According to PBE, ZrVN2 [P-6m2] has a density of states within about 0.2 eV of the Fermi level of 0.516 states/eV per atom, a shear modulus (Hill average) of 131.0 GPa, a Young's modulus (Hill average) of 337.4 GPa, an elastic constant C11 of 443.9 GPa, an elastic constant C12 of 173.6 GPa and an elastic constant C13 of 147.7 GPa.
According to PBE+D3(BJ), Ni3TeP3Cl3 [R3] (+0.8% uniaxial strain along [0001]) has a density of states within about 0.2 eV of the Fermi level of 0.649 states/eV per atom, an energy relative to the unstrained cell of 0.103 meV/atom and a uniaxial stress, positive in tension of 0.246 GPa.
At the PBE level, tetragonal Li₅InP [P4/mmm] (lattice fixed to that of Pd₅InP) shows a density of states within about 0.2 eV of the Fermi level of 0.468 states/eV per atom.
According to LDA, orthorhombic HfZrNbN₃ [Imm2] (uniaxial strain ∥ [100]: -2%) has a density of states within about 0.2 eV of the Fermi level of 0.327 states/eV per atom.
According to r²SCAN, orthorhombic Fe₂PtCo [Pmmm] (lattice fixed to that of Fe₂PtPd) has a density of states within about 0.2 eV of the Fermi level of 0.859 states/eV per atom, a mean Fermi velocity of 3.324 10⁵ m/s, a spin polarisation near the Fermi level of -70.32 % and a largest spin moment on one atom of 3.126 μB.
According to revTPSS, L21 ScAg₂In (lattice fixed to that of ScAg₂Al) has a density of states within about 0.2 eV of the Fermi level of 0.346 states/eV per atom and a mean Fermi velocity of 6.411 10⁵ m/s.
According to PBEsol, Hf2AuAl3 [R-3m] (-1.2% biaxial strain in the (11-20) plane) has a density of states within about 0.2 eV of the Fermi level of 0.674 states/eV per atom.
According to PBE, PtSSe [C2/m] (-2.4% biaxial strain in the (001) plane) (remark: doubtful) has a density of states within about 0.2 eV of the Fermi level of 0.164 states/eV per atom.
At the PBEsol level, rhombohedral Ti₃Nb₂N₅ [R3̄m] (ε_biax = -1.6% in the (101̄0) plane) shows a density of states within about 0.2 eV of the Fermi level of 0.410 states/eV per atom, an energy relative to the unstrained cell of 9.008 meV/atom and a mean in-plane stress, positive in tension of -9.053 GPa.
According to PBE, cubic VZn₃ [Pm3̄m] (ε_biax = -4.5% in the (001) plane) has a density of states within about 0.2 eV of the Fermi level of 0.494 states/eV per atom, a mean Fermi velocity of 3.570 10⁵ m/s, an energy relative to the unstrained cell of 39.72 meV/atom and a mean in-plane stress, positive in tension of -11.27 GPa.
At the PBE level, rhombohedral NbW [R3̄m] shows a density of states within about 0.2 eV of the Fermi level of 1.156 states/eV per atom and an energy relative to the P21/m structure of 461.1 meV/atom.
According to PBEsol, tetragonal Ti₄IrCu₃ [P4/mmm] has a density of states within about 0.2 eV of the Fermi level of 1.168 states/eV per atom.
According to PBE, KFeSe2 [C2/c] (+1.5% biaxial strain in the (001) plane) (remark: not the ground state) has a density of states within about 0.2 eV of the Fermi level of 0.442 states/eV per atom, a spin polarisation near the Fermi level of 56.82 %, a largest spin moment on one atom of 2.470 μB, an energy relative to the unstrained cell of 0.998 meV/atom and a mean in-plane stress, positive in tension of 0.435 GPa. Measurements on unstrained KFeSe2 (C2/c) find an ordered moment of 3 μB (powder, for Fe, neutron diffraction).
At the PBEsol level, monoclinic Co₂CuAl₅ [Pm] shows a density of states within about 0.2 eV of the Fermi level of 0.385 states/eV per atom.
According to PBE, tetragonal CuBiOTe [P4/nmm] (remark: doubtful) has a density of states within about 0.2 eV of the Fermi level of 0.069 states/eV per atom.
According to PBEsol, orthorhombic PdIrSi [Amm2] (lattice fixed to that of PdNiSi) has a density of states within about 0.2 eV of the Fermi level of 0.531 states/eV per atom.
At the AM05 level, T′-La2CuO4 [I4/mmm] (remark: doubtful) shows a density of states within about 0.2 eV of the Fermi level of 0.120 states/eV per atom.
At the WC level, zinc-blende NbN shows a density of states within about 0.2 eV of the Fermi level of 0.692 states/eV per atom and a mean Fermi velocity of 3.732 10⁵ m/s.
At the PBEsol level, orthorhombic Ag₄Cu₃Sn₃ [Amm2] (pressure: 10 GPa) shows a density of states within about 0.2 eV of the Fermi level of 0.283 states/eV per atom.
According to r²SCAN, VO₂(R) has a density of states within about 0.2 eV of the Fermi level of 0.438 states/eV per atom, a spin polarisation near the Fermi level of 100 % and a largest spin moment on one atom of 1.109 μB.
At the PW91 level, L12 YIn₃ shows a density of states within about 0.2 eV of the Fermi level of 0.458 states/eV per atom.
According to PBE, hexagonal ScRuP [P6̄2m] (ε_biax = -2% in the (0001) plane) has a density of states within about 0.2 eV of the Fermi level of 0.335 states/eV per atom, an energy relative to the unstrained cell of 13.09 meV/atom and a mean in-plane stress, positive in tension of -7.055 GPa.
At the LDA level, HgPb [R-3m] shows a density of states within about 0.2 eV of the Fermi level of 0.418 states/eV per atom and a mean Fermi velocity of 11.48 10⁵ m/s.
At the PBEsol+D3(BJ) level, Cd3In [Immm] shows a density of states within about 0.2 eV of the Fermi level of 0.294 states/eV per atom and a mean Fermi velocity of 12.97 10⁵ m/s.